Simulation summary

Q: What does MACE-MPA-0 (machine-learned potential) give for ordered Ga0.5Al0.5P (space group R3m, rhombohedral) (+1.5% equibiaxial strain in (0001))?
A: The strain energy is 5.354 meV per atom and the mean biaxial stress (tension positive) is 2.697 GPa.

Q: What does vdW-DF give for NbWSSe3 (space group P3m1) (-1% biaxial strain in the (0001) plane)?
A: The near-Fermi-level density of states (DOS, window half-width ≈ 0.2 eV) is 0.488 states/eV per atom.

Q: What does PBE give for marcasite FeS2 (+0.8% uniaxial strain parallel to [001])?
A: The atomic volume is 13.6 Å^3/atom.
Measurements on unstrained FeS2 (Pnnm) find a volume of 13.61 Å³/atom (diffraction).

Q: What does PBEsol give for BaB2S4 (space group Cc, monoclinic) (-1.2% equibiaxial strain in (100))?
A: The calculated smallest direct gap is 2.633 eV.

Task: estimate the PBEsol result for Ti3CaSr2O9 (space group P4/mmm, tetragonal) (at 6 GPa).
Answer: conduction-band effective mass 0.52 m₀

Q: What does rigid-ion Morse (force field) give for Sn2TiSiO8 (space group P3m1, trigonal) (at 4 GPa)?
A: The atomic volume is 23.3 Å^3/atom.

Q: What does LDA give for CuInO2 (space group R3m)?
A: The near-Fermi-level density of states (DOS, window half-width ≈ 0.2 eV) is 0.351 states/eV per atom and the mean Fermi speed is 1.901 10⁵ m/s.

Task: estimate the MACE-MPA-0 (machine-learned potential) result for Ti2ZrPb3O9 (space group P-3m1, trigonal).
Answer: incompressibility 123 GPa